According to r2SCAN meta-GGA, FePt3Ni2 (Cmmm) has an aggregate compressional wave velocity V<sub>P</sub> of 4.845 km s⁻¹, a transverse acoustic velocity v<sub>T</sub> in polycrystalline form of 2.563 km s⁻¹ and a θ<sub>D</sub> from elastic constants of 359.2 K.

At the PET-MAD-S 1.6 (machine-learned potential) level, Ba4AsS3 (Pm-3m) shows an aggregate compressional wave velocity V<sub>P</sub> of 4.081 km s⁻¹, a transverse acoustic velocity v<sub>T</sub> in polycrystalline form of 2.377 km s⁻¹ and a θ<sub>D</sub> from elastic constants of 242.1 K.

According to PET-OMAD-S (machine-learned potential), C15 ZrW<sub>2</sub> has an aggregate compressional wave velocity V<sub>P</sub> of 4.674 km s⁻¹, a transverse acoustic velocity v<sub>T</sub> in polycrystalline form of 2.278 km s⁻¹ and a θ<sub>D</sub> from elastic constants of 289.9 K.

At the PET-MAD-S 1.6 (machine-learned potential) level, cubic AuRh<sub>7</sub> (Fm-3m) shows an aggregate compressional wave velocity V<sub>P</sub> of 5.375 km s⁻¹, a transverse acoustic velocity v<sub>T</sub> in polycrystalline form of 2.968 km s⁻¹ and a θ<sub>D</sub> from elastic constants of 406.9 K.

Measurements on TiAl3 (I4/mmm) find a Debye temperature of 681 K (single crystal, 295 K, from elastic constants, ultrasonic velocities). At the EAM (force field) level, L12 TiAl3 (Pm-3m) shows an aggregate compressional wave velocity V<sub>P</sub> of 5.056 km s⁻¹, a transverse acoustic velocity v<sub>T</sub> in polycrystalline form of 2.688 km s⁻¹ and a θ<sub>D</sub> from elastic constants of 348.0 K.

According to r2SCAN meta-GGA, orthorhombic MnFe<sub>4</sub>Pt<sub>3</sub>Ni<sub>4</sub> (Pmmm) has an aggregate compressional wave velocity V<sub>P</sub> of 5.111 km s⁻¹, a transverse acoustic velocity v<sub>T</sub> in polycrystalline form of 2.714 km s⁻¹ and a θ<sub>D</sub> from elastic constants of 386.9 K.

At the SevenNet-0 (machine-learned potential) level, Zn3CuS4 (P-43m) shows an aggregate compressional wave velocity V<sub>P</sub> of 5.154 km s⁻¹, a transverse acoustic velocity v<sub>T</sub> in polycrystalline form of 2.503 km s⁻¹ and a θ<sub>D</sub> from elastic constants of 309.5 K.

According to HSE12s, cubic CuSn<sub>2</sub> (Fm-3m) (on the lattice of IrSn2) has an aggregate compressional wave velocity V<sub>P</sub> of 3.670 km s⁻¹, a transverse acoustic velocity v<sub>T</sub> in polycrystalline form of 1.311 km s⁻¹ and a θ<sub>D</sub> from elastic constants of 160.3 K.

According to EAM (force field), cubic AgAl<sub>7</sub> (Fm-3m) has an aggregate compressional wave velocity V<sub>P</sub> of 5.782 km s⁻¹, a transverse acoustic velocity v<sub>T</sub> in polycrystalline form of 2.684 km s⁻¹ and a θ<sub>D</sub> from elastic constants of 352.4 K.

At the PET-OMat-S (machine-learned potential) level, cubic TiRu<sub>3</sub> (Pm-3m) shows an aggregate compressional wave velocity V<sub>P</sub> of 5.808 km s⁻¹, a transverse acoustic velocity v<sub>T</sub> in polycrystalline form of 3.017 km s⁻¹ and a θ<sub>D</sub> from elastic constants of 414.4 K.

At the PET-MAD-S 1.6 (machine-learned potential) level, cubic TaRu<sub>7</sub> (Fm-3m) shows an aggregate compressional wave velocity V<sub>P</sub> of 5.618 km s⁻¹, a transverse acoustic velocity v<sub>T</sub> in polycrystalline form of 3.068 km s⁻¹ and a θ<sub>D</sub> from elastic constants of 422.3 K.

At the GGA-PBEsol level, tetragonal NbMnGa (I4mm) shows an aggregate compressional wave velocity V<sub>P</sub> of 5.407 km s⁻¹, a transverse acoustic velocity v<sub>T</sub> in polycrystalline form of 2.470 km s⁻¹ and a θ<sub>D</sub> from elastic constants of 343.5 K.

According to SevenNet-l3i5 (machine-learned potential), cubic Mo<sub>2</sub>CrMn (Fm-3m) has an aggregate compressional wave velocity V<sub>P</sub> of 5.527 km s⁻¹, a transverse acoustic velocity v<sub>T</sub> in polycrystalline form of 2.676 km s⁻¹ and a θ<sub>D</sub> from elastic constants of 381.3 K.

According to GGA-PBEsol, cubic In<sub>2</sub>Ge (Fm-3m) has an aggregate compressional wave velocity V<sub>P</sub> of 2.903 km s⁻¹, a transverse acoustic velocity v<sub>T</sub> in polycrystalline form of 0.795 km s⁻¹ and a θ<sub>D</sub> from elastic constants of 91.64 K.

According to MACE-MPA-0 (machine-learned potential), cubic TaFe<sub>4</sub>Zn (F-43m) has an aggregate compressional wave velocity V<sub>P</sub> of 5.398 km s⁻¹, a transverse acoustic velocity v<sub>T</sub> in polycrystalline form of 2.849 km s⁻¹ and a θ<sub>D</sub> from elastic constants of 404.5 K.

According to PET-OMat-S (machine-learned potential), CrMn2Fe (Fm-3m) (remark: doubtful: the cell is unstable against strain in DFT) has an aggregate compressional wave velocity V<sub>P</sub> of 5.466 km s⁻¹, a transverse acoustic velocity v<sub>T</sub> in polycrystalline form of 3.110 km s⁻¹ and a θ<sub>D</sub> from elastic constants of 454.6 K.

According to SevenNet-0 (machine-learned potential), cubic CsGaCl<sub>3</sub> (Pm-3m) (started as Pm-3m) has an aggregate compressional wave velocity V<sub>P</sub> of 3.544 km s⁻¹, a transverse acoustic velocity v<sub>T</sub> in polycrystalline form of 1.950 km s⁻¹ and a θ<sub>D</sub> from elastic constants of 212.0 K.

According to MACE-MPA-0 (machine-learned potential), cubic Sr<sub>3</sub>MgO<sub>4</sub> (Pm-3m) has an aggregate compressional wave velocity V<sub>P</sub> of 6.287 km s⁻¹, a transverse acoustic velocity v<sub>T</sub> in polycrystalline form of 3.829 km s⁻¹ and a θ<sub>D</sub> from elastic constants of 498.8 K.

According to r2SCAN meta-GGA, rhombohedral Sc<sub>2</sub>Ru<sub>3</sub>Co (R-3m) has an aggregate compressional wave velocity V<sub>P</sub> of 5.604 km s⁻¹, a transverse acoustic velocity v<sub>T</sub> in polycrystalline form of 2.546 km s⁻¹ and a θ<sub>D</sub> from elastic constants of 342.5 K.

Experiment gives CaB6 (Pm-3m) a Debye temperature of 1085 K. At the DFT-LDA level, cubic CaB<sub>6</sub> (calcium boride) (Pm-3m) shows an aggregate compressional wave velocity V<sub>P</sub> of 10.45 km s⁻¹, a transverse acoustic velocity v<sub>T</sub> in polycrystalline form of 5.864 km s⁻¹ and a θ<sub>D</sub> from elastic constants of 908.9 K.

Experimentally, Gd3Ga5O12 (Ia-3d) has a longitudinal speed of sound of 6.4 km/s (garnet, single crystal, 293 K, Hill average of single-crystal constants, adiabatic, ultrasonic pulse), a transverse speed of sound of 3.528 km/s (garnet, single crystal, 293 K, Hill average of single-crystal constants, adiabatic, ultrasonic pulse) and a Debye temperature of 520 K. According to PET-OMat-S (machine-learned potential), GGG garnet has an aggregate compressional wave velocity V<sub>P</sub> of 6.080 km s⁻¹, a transverse acoustic velocity v<sub>T</sub> in polycrystalline form of 3.354 km s⁻¹ and a θ<sub>D</sub> from elastic constants of 482.8 K.

At the GGA-PBEsol level, tetragonal Hf<sub>2</sub>VRu (P4/mmm) (remark: not the ground state) shows an aggregate compressional wave velocity V<sub>P</sub> of 4.594 km s⁻¹, a transverse acoustic velocity v<sub>T</sub> in polycrystalline form of 2.435 km s⁻¹ and a θ<sub>D</sub> from elastic constants of 316.6 K.

At the MACE-MPA-0 (machine-learned potential) level, cubic AlTe (aluminium monotelluride) (Fm-3m) (on the lattice of InTe) shows an aggregate compressional wave velocity V<sub>P</sub> of 3.335 km s⁻¹, a transverse acoustic velocity v<sub>T</sub> in polycrystalline form of 1.979 km s⁻¹ and a θ<sub>D</sub> from elastic constants of 207.3 K.

At the GGA-PBEsol level, CoIr4Zn (P4/mmm) shows an aggregate compressional wave velocity V<sub>P</sub> of 5.109 km s⁻¹, a transverse acoustic velocity v<sub>T</sub> in polycrystalline form of 2.827 km s⁻¹ and a θ<sub>D</sub> from elastic constants of 395.1 K.